Simulation summary

compound	symmetry	system	method	remark	result	lab value
tetragonal NdMnPO	P4/nmm	-	r2SCAN	-	heat of formation -2.15 eV/atom	-
RhAuZn2	I4/mmm	-	r2SCAN	-	theoretical density 12.52 g/cm³; cohesive energy Ec 3.32 eV/atom; Fermi-level density of states 0.223 per eV per atom	-
InP with 2×10¹⁶ cm⁻³ Mg at +0.6% strain	-	-	VASP (r2SCAN)	-	binding energy Eb 31.6 meV; rms radial extent 3.12 nm; carrier freezeout temperature (Tfo) 99.2 K	-
rhombohedral barium thorium copper germanide BaTh3Cu2Ge4	R-3m	(0001) face	r2SCAN	-	surface energy σ 0.90 J m-2	-
hexagonal GeSe	P63mc	-	r2SCAN+rVV10	-	volume 30.7 Å³ per atom	GeSe (Pnma): volume = 22.57 Å³/atom (diffraction)
orthorhombic praseodymium rhodium boride PrRh2B2	Fddd	(111) face	RPBE	-	RPBE adsorption energy of N -1.32 eV	-
ThSi2	I41/amd	(001) surface	r2SCAN+rVV10	-	work function Φ 4.45 eV	-
Nb-doped MoSe2 (10^20.7 cm⁻³) grown at 1100 °C with an anion share of 0.6	-	-	VASP (PBEsol with hybrid band edges)	-	log10 of the free hole concentration p in cm⁻³ 20.70; log₁₀ of the solubility C_sol in cm⁻³ 20.77; supersaturation Δμ -0.0432 eV	-
EuTmCuS3	Cmcm	-	r2SCAN	-	elongation of the Wulff polyhedron 1.06; flatness of the crystal's equilibrium form 1.15; area fraction of the dominant facet family in the Wulff shape 45 %; Wulff-averaged surface energy 0.63 J m-2; 5 nm particle formation energy -1.831 eV/atom; ECS sphericity 0.87	-
Cu3Au-type ScIr3	-	(111) face	RPBE	-	RPBE adsorption energy of O -0.26 eV	-
Na2SiS3	Cmc21	-	HSE06	-	calculated lowest direct bandgap 4.30 eV	-
tetragonal cesium palladium antimonide CsPd2Sb2	I4/mmm	(103) face	r2SCAN+rVV10	perhaps lowered by a distortion	surface energy σ 0.43 J m-2	-
cubic silver oxide AgO	Fm-3m	(111) face, terminated at a different atomic plane	r2SCAN	perhaps lowered by a distortion	surface energy σ 1.36 J m-2	-
B6P	R-3m	-	r2SCAN+rVV10	-	incompressibility 209 GPa	bulk modulus = 192 GPa (rhombohedral, alpha-boron related, powder, 300 K, synchrotron X-ray diffraction in diamond anvil cell)
CuInSe2:Cd ([Cd] = 10^18 cm⁻³, growth temperature 600 °C, anion share 1, Cu share 1)	-	-	VASP (PBEsol with hybrid band edges)	-	log10 of the free hole concentration p in cm⁻³ 17.22; log10 of the compensating charge density in cm⁻³ 20.25; supersaturation Δμ -0.642 eV	-
Si: silicon with 1 C, 2 N and 1 H added, and 1 Si removed, in charge state +1, structure bdf664	-	-	our DFT code (PBEsol)	-	energy change from the start -1.57 eV	-